Calculated properties

With rVV10, we obtain for Nb2Ni (space group I4/mcm) a heat of formation of -0.2 eV per atom. With PET-OMat-S+D3(BJ) (machine-learned potential), we obtain for GaSb (biaxially strained by +3% in the (110) plane, cell otherwise fixed) a strain energy of 18.73 meV atom⁻¹ and an average in-plane normal stress (+ tensile, − compressive) of 3.217 GPa. Calculations on LaLu3Te4F4 (space group Imm2) with DFT (r2SCAN) yield a heat of formation of -2.7 eV per atom. With DFT (PBEsol), we obtain for Ga2Al2As2PSb (space group P2) (remark: without LO-TO splitting) an ω_max(Γ) of 389 cm-1. Calculations on Na3VH6 (space group R-3) (lattice fixed to that of Na3CrH6) with DFT (r2SCAN) (remark: doubtful: the run may have ended in a false, metastable or unconverged electronic or spin state) yield a theoretical electronic band gap of 0.0 eV. With PET-OMAD-S+D3(BJ) (machine-learned potential), we obtain for GaAl4P5 (space group I-4) a heat of formation of -0.5 eV per atom. With HISS, we obtain for C15 TaV2 (space group Fd-3m) (-0.8% biaxial strain in the (111) plane) an electronic density of states near the Fermi level (within about 0.2 eV) of 1.065 states/eV per atom, a strain energy of 0.340 meV atom⁻¹ and an average in-plane normal stress (+ tensile, − compressive) of -0.943 GPa. Calculations on ScGe2 (space group Cmcm) (uniaxial strain ε = +2.4% along [001]) with DFT-LDA yield a theoretical electronic band gap of 0.0 eV. In the lab, unstrained ScGe2 (Cmcm) shows a band gap of 0 eV (a metal, no gap). With DFT (PBEsol), we obtain for SiGe3S4Se4 (space group P1) an average electronic part of the relative permittivity of 6.870 and an isotropically averaged refractive index n(λ → ∞) of 2.621. Calculations on Mg2CdN2 (space group I4/mmm) with DFT (r2SCAN) (remark: without LO-TO splitting) yield an ω_max(Γ) of 639 cm-1. With DFT (PBEsol), we obtain for SrCu3Si2 (space group P6/mmm) (lattice fixed to that of SrPt3Si2) a room-temperature resistivity of 25 μΩ cm. With DFT (PBEsol), we obtain for Hg2InAlI4 (space group P1) (remark: without LO-TO splitting) an ω_max(Γ) of 335 cm-1. With ωB97X, we obtain for AgCs2GaF6 (space group P-3m1) (lattice fixed to that of AgTl2GaF6) a theoretical lowest direct band-gap energy E_dir of 10.36 eV. With DFT (r2SCAN), we obtain for CsRbWF6 (space group P3m1) an electronic density of states near the Fermi level (within about 0.2 eV) of 1.553 states/eV per atom. Calculations on YAlSi2O7 (space group C2) with PBE0 yield a theoretical lowest direct band-gap energy E_dir of 7.512 eV. With MACE-MPA-0 (machine-learned potential), we obtain for BeZnSe2 (space group Pna21) (6 GPa) a volume per atom of 19 A^3/atom. With SG4, we obtain for Sc4HfTiIr6 (space group C2/m) an electronic density of states near the Fermi level (within about 0.4 eV) of 0.484 states/eV per atom and a mixing energy relative to Sc2HfIr3 and Sc2TiIr3 in the Cmmm structure of 4.347 meV atom⁻¹. Calculations on SrCaSn2O6 (space group Imm2) with TASK yield an average electron effective mass of 0.38 m₀. With WC, we obtain for KYSe2 (space group R3m) a theoretical electronic band gap of 1.9 eV. Calculations on Au3NbSe3Te (space group R3m) with r²SCAN+D3(BJ)-ATM yield a volume per atom of 28 A^3/atom. Calculations on WSe3 (space group Pm-3m) with hybrid DFT (HSE06) yield a volume per atom of 29 A^3/atom. With r²SCAN+D3(BJ), we obtain for HfSeH2 (space group R-3m) (biaxially strained by -3% in the (0001) plane, cell otherwise fixed) a minimum optical phonon frequency ω_min at the Γ point (imaginary modes negative) of 50.48 cm-1. With HISS, we obtain for KBaSrLa3Ca6 (space group I4mm) a volume per atom of 48 A^3/atom. With HSE12, we obtain for Al4NP3 (space group Amm2) a theoretical electronic band gap of 0.7 eV. Calculations on TiSi3C4 (space group Pmm2) with DFT (r2SCAN) yield a mh* (harmonic average over directions) of 1.020 m₀. Calculations on Mo2ZrN (space group Cmmm) with DFT (r2SCAN) yield a volume per atom of 15 A^3/atom. With hybrid DFT (HSE06), we obtain for Pt4AgTiCu4 (space group Pmmm) ((100) biaxial strain, ε = -4.5%) an electronic density of states near the Fermi level (within about 0.2 eV) of 0.289 states/eV per atom, a strain energy of 34.95 meV atom⁻¹ and an average in-plane normal stress (+ tensile, − compressive) of -8.750 GPa. With hybrid DFT (HSE06), we obtain for Pt7Ni (space group Fm-3m) (remark: without LO-TO splitting) an ω_max(Γ) of 207 cm-1. With optB86b-vdW, we obtain for Cd5S3Se2 (space group I-4m2) a theoretical lowest direct band-gap energy E_dir of 0.682 eV. With MS0, we obtain for In7P3AsSb3 (space group R3m) (remark: doubtful: it includes the strain energy of another functional's geometry) a heat of formation of -0.2 eV per atom. With DFT (PBEsol), we obtain for PtPdTl (space group C2/m) a Debye characteristic temperature from elastic data of 209.2 K. Calculations on 2H-WS2 with r²SCAN+D3(BJ) yield a maximum zone-centre vibrational frequency of the computational cell of 444.4 cm-1.